crystal & symmetry & case & experiment & method & remark & result \\
\hline
SnGeSi2O8 & Immm & +3% shear strain between [001] and [100] & - & PBEsol & - & mh* (harmonic average over directions) 1.309 m_0; energy difference ΔE with respect to the unstrained lattice 2.764 meV per atom; shearing stress (τ) 3.161 GPa \\
Ba2CdB6O12 & R-3, rhombohedral & [1-100], [0001] shear strain component = +4.5% & - & PBE & - & average distance from each atom to its closest neighbor 1.541 Å; shortest bond length from Ba to its first coordination sphere 2.781 Å; longest Ba–neighbour distance in the first coordination sphere 3.018 Å \\
AgScO2 & I41/amd & - & AgScO2 (R-3m): optical gap = 3.8 eV (powder, diffuse reflectance) & LDA & - & computed electronic band gap 0.22 eV \\
Zn7S4Se3 & R3m, rhombohedral & +1.5% equibiaxial strain in (0001) & - & PBEsol & - & εzz (z normal to the (0001) plane) -0.903 % \\
Ti3CoPd2Ge3 & Amm2, orthorhombic & - & - & r2SCAN & - & electronic DOS in a window of about ±0.2 eV centered on the Fermi energy 0.695 states/eV per atom \\
SrZnOTe & Cmcm & - & - & MACE-MPA-0 (machine-learned potential) & without LO-TO splitting & ω_max(Γ) 590 1/cm \\
scandium niobate & P-4m2, tetragonal & in the unit cell of YNbO4 & - & PBE & doubtful & electron effective mass m* 0.61 m_0 \\
GeTe & - & sheet & - & revPBE & - & E_vac − E_CBM 3.28 eV \\
Ni2InSb & Fm-3m, cubic & - & - & SCAN & - & atomic volume 15.7 Å3/atom \\
InGaSbBi & R3m, rhombohedral & -1.5% equibiaxial strain in (10-10) & - & PET-MAD-S 1.6 (machine-learned potential) & - & energy difference ΔE with respect to the unstrained lattice 3.780 meV per atom; average in-plane stress (tensile positive) -1.211 GPa \\
Li6AsPO8 & P23, cubic & - & - & SevenNet-l3i5 (machine-learned potential) & - & Hill-averaged shear modulus GH 36.64 GPa; aggregate Young's modulus Y (VRH) 92.15 GPa; elastic modulus C11 118.6 GPa; elastic modulus C12 35.77 GPa; elastic modulus C44 33.76 GPa; Hill-averaged Poisson ratio 0.258 \\
gallium telluride & - & two-dimensional structure & - & optB88-vdW & without LO-TO splitting & ω_max(Γ) 285 1/cm \\
orthorhombic germanium monosulfide & Pnma, orthorhombic & -1% strain applied along the [010] axis & unstrained GeS (Pnma): smallest direct gap = 1.59 eV (single crystal, 295 K, photoreflectance) & HSE06@PBE & - & computed smallest direct gap 1.750 eV \\
TaW6 & C2/m, monoclinic & -1.2% equibiaxial strain in (001) & - & PBEsol & - & energy difference ΔE with respect to the unstrained lattice 8.131 meV per atom; average in-plane stress (tensile positive) -6.926 GPa \\
LaYPt4Ga4 & P4mm, tetragonal & under 4 GPa & - & PET-OMat-S (machine-learned potential) & - & atomic volume 18.7 Å3/atom \\
CdCu3O4 & Pm, monoclinic & +1.2% equibiaxial strain in (001) & - & PBEsol & - & density of states at the Fermi energy 0.632 states/eV per atom; energy difference ΔE with respect to the unstrained lattice 1.384 meV per atom; average in-plane stress (tensile positive) 1.482 GPa \\
gamma-MoC & P-6m2 & - & - & BLYP & without LO-TO splitting & ω_max(Γ) 561 1/cm \\
Pb5Ge3O8 & Cm, monoclinic & under 1 GPa & - & GLLB-SC & - & computed electronic band gap 2.14 eV \\
chromium nitride & P-6m2, hexagonal & - & - & SevenNet-l3i5 (machine-learned potential) & - & lowest optical phonon frequency at Γ (imaginary shown as negative) 349.3 1/cm \\
CoAg2Cu & Pmm2, orthorhombic & - & - & PBEsol & - & lattice parameter a 2.661 Å; b 4.436 Å; lattice parameter c 4.726 Å; ρ_calc 10.07 g/cm^3; average distance from each atom to its closest neighbor 2.629 Å; shortest bond length from Co to its first coordination sphere 2.635 Å \\
SrSnSe3 & P63/mmc, hexagonal & - & - & MACE-MPA-0 (machine-learned potential) & - & lowest optical phonon frequency at Γ (imaginary shown as negative) -69.33 1/cm \\
LaAgOS & P3m1 & at 1 GPa & - & HSE06 & - & computed electronic band gap 1.07 eV \\
W3VSe4Te4 & P3m1, trigonal & - & - & PW91 & doubtful: it includes the strain energy of another functional's geometry & ΔEf -0.35 eV per atom \\
Zn2PI & R3m, rhombohedral & - & - & revPBE & - & mh* (harmonic average over directions) 0.251 m_0 \\